Computed values

LDA predicts that spinel magnesium gallium oxide (Fd$\bar{3}$m) (ε$_{biax}$ = +4.5% in the (001) plane) has a volume of 10.4 Å³ per atom.

SevenNet-l3i5+D3(BJ) (machine-learned potential) predicts that Ru$_2$GeSi (P2$_1$) (ε$_{biax}$ = -2% in the (001) plane) has a volume of 13.4 Å³ per atom.

PET-OMat-S (machine-learned potential) predicts that RhCo3 (P-6m2) (+3.6% uniaxial strain along [0001]) has a volume of 12.1 Å³ per atom.

PET-OMat-S (machine-learned potential) gives NbTaLi$_2$O$_6$ (R3) (at p = 5 GPa) a volume of 10.9 Å³ per atom.

revPBE+D3(BJ) gives Ag$_2$ClBr (R$\bar{3}$m) (ε$_{biax}$ = -1.5% in the (0001) plane) a volume of 22.1 Å³ per atom.

LDA gives SnSi$_4$Ge$_5$ (Cm) (+3% uniaxial deformation along [001]) a volume of 22.2 Å³ per atom.

SevenNet-0 (machine-learned potential) predicts that Ca$_3$AsSb (Pm$\bar{3}$m) has a volume of 33.3 Å³ per atom.

PBEsol predicts that In$_3$PSb$_2$ (P3m1) has a volume of 31.4 Å³ per atom.

LDA gives Ti$_3$Zr$_2$N$_5$ (C2/m) (ε$_{biax}$ = -1.5% in the (001) plane) a volume of 9.9 Å³ per atom.

PBEsol gives Ru$_3$YSi$_2$ (P6/mmm) (ε$_{biax}$ = -0.5% in the (11$\bar{2}$0) plane) a volume of 15.6 Å³ per atom.

rigid-ion Morse (force field) gives fluorite-type tin(IV) oxide a volume of 10.9 Å³ per atom. When SnO2 (P42/mnm) is measured, the volume is 11.92 Å³/atom (diffraction).

PBEsol predicts that tetragonal hafnium(IV) oxide has a volume of 10.8 Å³ per atom. Experiment gives HfO2 (P21/c) a volume of 11.53 Å³/atom (diffraction).

PW91 predicts that Mg$_4$As$_2$S (P$\bar{6}$m2) (ordered P$\bar{6}$m2 structure with 50% unlike-atom pairs) has a volume of 28.1 Å³ per atom.

MACE-MPA-0 (machine-learned potential) gives stannite copper zinc tin selenide a volume of 23.9 Å³ per atom. Experimentally, Cu2ZnSnSe4 (I-42m) has a volume of 22.93 Å³/atom (diffraction).

PBE gives Y12Co5Bi (Immm) a volume of 24.9 Å³ per atom.

PBEsol predicts that SnSi$_4$C$_5$ (R3m) has a volume of 11.4 Å³ per atom.